Task: estimate the r2SCAN result for trigonal lithium mercury bismuth fluoride (LiHgBiF₆) [P3] (+1% uniaxial strain parallel to [0001]).
Answer: atomic volume 12 Å³/atom

Q: What does r2SCAN give for tetragonal AuAgPb₄ intermetallic [P4/mmm]?
A: The atomic volume is 28 Å³/atom.

Task: estimate the PBEsol result for AgAuCuVTe4 [P222].
Answer: atomic volume 28 Å³/atom

Q: What does HSE06 give for trigonal GaAl₃N₃As [P3m1]?
A: The atomic volume is 13 Å³/atom.

Q: What does PET-MAD-S 1.6 (machine-learned potential) give for ZrGaInAl [Pmmm] (remark: doubtful: it relaxed to a cell whose proportions differ from the given one's by over 8%)?
A: The atomic volume is 19 Å³/atom.

Q: What does r2SCAN+rVV10 give for cubic scandium magnesium oxide (Sc₃MgO) [Pm3̄m]?
A: The atomic volume is 18 Å³/atom.

Q: What does rev-vdW-DF2 give for tetragonal YRuZn₂ intermetallic [I4/mmm]?
A: The atomic volume is 17 Å³/atom.

Q: What does PBEsol give for tetragonal lutetium scandium selenide (LuScSe₂) [P4/mmm]?
A: The atomic volume is 21 Å³/atom.

Q: What does PET-OMAD-S (machine-learned potential) give for tetragonal LuPO₄ [P4/nbm]?
A: The atomic volume is 11 Å³/atom.
In experiments on LuPO4 (I41/amd), the volume is 11.44 Å³/atom (298 K, diffraction).

Q: What does PET-OMAD-S (machine-learned potential) give for tetragonal Nb₃TiCN₃ [P4mm]?
A: The atomic volume is 10 Å³/atom.

Task: estimate the GAM result for monoclinic GaAl₄BAs₆ [Cm].
Answer: atomic volume 22 Å³/atom

Task: estimate the PET-OMat-S (machine-learned potential) result for cubic Cu₇Al intermetallic [Fm3̄m].
Answer: atomic volume 12 Å³/atom

Task: estimate the r2SCAN result for orthorhombic ScCoZn intermetallic [Imma].
Answer: atomic volume 15 Å³/atom

Task: estimate the BLYP result for tetragonal cobalt platinum silicide (CoPtSi₄) [P4/mmm] (pressurized to 6 GPa).
Answer: atomic volume 15 Å³/atom

Q: What does r2SCAN+SOC give for rhombohedral potassium sodium iodide (KNa₄I₅) [R3̄m]?
A: The atomic volume is 36 Å³/atom.

Q: What does PBEsol give for rock-salt AlN (-1% (111) biaxial strain)?
A: The atomic volume is 8 Å³/atom.
Experimentally, unstrained AlN (P63mc) has a volume of 10.43 Å³/atom (diffraction).

Task: estimate the HISS result for triclinic ZnSiO₃ [P1̄].
Answer: atomic volume 12 Å³/atom
In the lab, ZnSiO3 (C2/c) shows a volume of 11.05 Å³/atom (diffraction).

Task: estimate the PBEsol+D3(BJ) result for rhombohedral barium lanthanum tin oxide (BaLa₂SnO₆) [R3].
Answer: atomic volume 16 Å³/atom

Q: What does r2SCAN give for trigonal Gd₂O₂Se [P3̄m1]?
A: The atomic volume is 18 Å³/atom.
Experimentally, it has a volume of 17.81 Å³/atom (diffraction).

Q: What does r2SCAN+D3(BJ) give for hexagonal GaBNAs [P6̄m2] (pressurized to 2 GPa)?
A: The atomic volume is 15 Å³/atom.

Q: What does PBEsol give for orthorhombic MgCd₄SSe₄ [Imm2]?
A: The atomic volume is 27 Å³/atom.

Task: estimate the PET-OMat-S (machine-learned potential) result for Ti2PdNiZn2In2 [P-4m2].
Answer: atomic volume 16 Å³/atom

Task: estimate the r2SCAN result for tetragonal Co₃CuAl₂ intermetallic [P4mm] (remark: doubtful).
Answer: atomic volume 12 Å³/atom

Q: What does r2SCAN give for cubic NaSrBi intermetallic [F4̄3m]?
A: The atomic volume is 39 Å³/atom.